Simulation summary

## Bi2ScO6 (space group P321)
r2SCAN meta-GGA results
mean atomic volume: 13.4 Å³/atom

## chalcopyrite magnesium silicon arsenide
r2SCAN meta-GGA results
mean atomic volume: 23.4 Å³/atom

## monoclinic InGa₂N₃ (space group Cm, no. 8)
r2SCAN+rVV10 results
mean atomic volume: 12.6 Å³/atom

## PbSb2O6 (space group P-31m)
r2SCAN meta-GGA results
mean atomic volume: 14.7 Å³/atom
expt.: volume = 14.54 Å³/atom (diffraction)

## rhombohedral HfTaC₂ (space group R3̄m, no. 166)
r2SCAN meta-GGA results
mean atomic volume: 11.7 Å³/atom

## tetragonal PrRh₂Si₂ (space group I4/mmm, no. 139)
r2SCAN meta-GGA results
mean atomic volume: 17.2 Å³/atom

## monoclinic VCrSi₄ (space group P2, no. 3)
r2SCAN meta-GGA results
mean atomic volume: 12.1 Å³/atom

## cubic indium mononitride
r2SCAN meta-GGA results
mean atomic volume: 15.6 Å³/atom
expt.: InN (P63mc): volume = 15.39 Å³/atom (diffraction)